Simulation summary

CaPtSn2Si (space group I4mm) / LDA+U / average DOS within approximately ±0.2 eV of the Fermi level 0.263 states/eV per atom
Ga₃AlP₂Sb₂ (space group Pmm2) / DFT (LDA) (remark: doubtful: the gap is so narrow that the bands may be inverted) / electron effective mass m* 0.15 m0
manganese orthostannate (space group Cmmm) / hybrid DFT (HSE06) / volume 13 Å³ per atom
CdMg₂S₃ (space group I4̄m2) / DFT (PBEsol) / Voigt–Reuss–Hill shear modulus 17.79 GPa / E_VRH 48.52 GPa / elastic stiffness coefficient c11 90.16 GPa / elastic stiffness coefficient c12 36.74 GPa / elastic stiffness coefficient c13 52.81 GPa
TaNb₂Mo₃ (space group P4/mmm) / DFT (r2SCAN) / electron-phonon resistivity at 300 K 5 micro-ohm cm
Sn₃SSe₂Te₃ (space group P3m1), in the Pt₃SSe₂Te₃ lattice / rVV10 (remark: doubtful) / average DOS within approximately ±0.2 eV of the Fermi level 0.422 states/eV per atom
LuAlSi₂ (space group P3̄m1) / DFT (PBEsol) / ΔEf -0.4 eV/atom
InSbF₆ (space group C2/m) / SevenNet-0 (machine-learned potential) / volume 20 Å³ per atom
Li2AlH5 (space group P4/mmm) / vdW-DF3-opt1 / computed Eg^dir 1.978 eV
TeO3 (space group R-3c), -1.6% biaxial strain in the (10-10) plane / TPSS / computed electronic band gap 1.8 eV; vs measured: unstrained TeO3 (VF3-type rhombohedral (phase I, beta-TeO3), R-3c): band gap 3.25 eV (powder)
BaVZnF₆ (space group P312) / r2SCAN+D3(BJ) / highest spin magnetic moment among all atomic sites 2.426 Bohr magnetons
Lu2InBiO6 (space group R3) / r2SCAN+rVV10 / electron effective mass m* 0.89 m0